Simulation summary

With DFT (r2SCAN), we obtain for triclinic In17CrMo3O36 (#1) an average volume per atom of 12.2 Å3/atom. With DFT (r2SCAN), we obtain for rhombohedral ScNbC2 (#166) an average volume per atom of 11.8 Å3/atom. Calculations on rhombohedral MoS2 with HSE06+D3 yield an average volume per atom of 16.6 Å3/atom. In the lab, MoS2 (R3m) shows a volume of 17.68 Å³/atom (diffraction). Calculations on RbUO3 (Pm-3m) with DFT (r2SCAN) yield an average volume per atom of 16.3 Å3/atom. In the lab, it shows a volume of 16.15 Å³/atom (diffraction). Calculations on Bi5O4F7 (Aea2) with DFT (r2SCAN) yield an average volume per atom of 14.8 Å3/atom. With r2SCAN+rVV10, we obtain for tetragonal Cs4SCl2 (#141) an average volume per atom of 42.8 Å3/atom. With DFT (r2SCAN), we obtain for orthorhombic KSCN an average volume per atom of 21.0 Å3/atom. Experiment gives KSCN (Pbcm) a volume of 20.93 Å³/atom (diffraction). Calculations on trigonal NaAg2SbS4 (#154) with r2SCAN+rVV10 yield an average volume per atom of 24.6 Å3/atom. Calculations on triclinic Ca16Sn15PO48 (#2) with r2SCANh yield an average volume per atom of 12.2 Å3/atom. Calculations on orthorhombic InMoO4 (#65) with r2SCAN+rVV10 yield an average volume per atom of 11.9 Å3/atom. With r2SCAN0, we obtain for pseudowollastonite-type SrGeO3 (C2/c) an average volume per atom of 15.8 Å3/atom. Measurements on it find a volume of 15.91 Å³/atom (293 K, diffraction). Calculations on tetragonal CuAlGeTe4 (#82) with r2SCAN+rVV10 yield an average volume per atom of 29.2 Å3/atom. With DFT (r2SCAN), we obtain for hexagonal LaZnSn (#194) an average volume per atom of 26.3 Å3/atom. Calculations on Ca3Ni6Ge2 (Im-3m) with DFT (r2SCAN) yield an average volume per atom of 15.8 Å3/atom. Calculations on monoclinic Ca7Sn16TcO32 (#8) with DFT (r2SCAN) yield an average volume per atom of 15.3 Å3/atom. With DFT (r2SCAN), we obtain for monoclinic Zn3FeSn4P16O48 (#3) an average volume per atom of 13.3 Å3/atom. Calculations on trigonal NbAl15C8 (#156) with DFT (r2SCAN) yield an average volume per atom of 13.2 Å3/atom. With DFT (r2SCAN), we obtain for orthorhombic Ti5Os (#65) an average volume per atom of 16.3 Å3/atom. With r2SCAN+U, we obtain for monoclinic NiSeO4·H2O (#15) an average volume per atom of 10.4 Å3/atom. Calculations on tetragonal TlLaTiO4 (#129) with r2SCAN+rVV10 yield an average volume per atom of 14.9 Å3/atom. Calculations on tetragonal La3Ir2B2N3 (#139) with DFT (r2SCAN) yield an average volume per atom of 15.1 Å3/atom. With DFT (r2SCAN), we obtain for tetragonal Ti2NbMo2 (#139) an average volume per atom of 16.6 Å3/atom. Calculations on hexagonal BaAl(BO3)F2 (#190) with r2SCAN+rVV10 yield an average volume per atom of 11.9 Å3/atom. Experimentally, BaAl(BO3)F2 (P63/m) has a volume of 12.12 Å³/atom (diffraction). Calculations on tetragonal DyIr2Si2 (#139) with DFT (r2SCAN) yield an average volume per atom of 16.3 Å3/atom. With DFT (r2SCAN), we obtain for Sr3Nb2O8 (R-3m) an average volume per atom of 15.7 Å3/atom. With DFT (r2SCAN), we obtain for monoclinic W15RhB16 (#5) an average volume per atom of 10.3 Å3/atom. With DFT (r2SCAN), we obtain for trigonal SrY (#164) an average volume per atom of 42.1 Å3/atom. Calculations on SmBiTe3 (R3m) with HSE06+D3 yield an average volume per atom of 32.7 Å3/atom. With DFT (r2SCAN), we obtain for W6Mo (R-3) an average volume per atom of 15.9 Å3/atom. With DFT (r2SCAN), we obtain for CsAg3Se2 (C2/m) an average volume per atom of 26.4 Å3/atom. In the lab, it shows a volume of 26.02 Å³/atom (diffraction). Calculations on monoclinic Mn6GeSi (#12) with DFT (r2SCAN) yield an average volume per atom of 13.2 Å3/atom. With DFT (PBEsol), we obtain for chalcopyrite CuBSe2 (I-42d) an average volume per atom of 16.5 Å3/atom.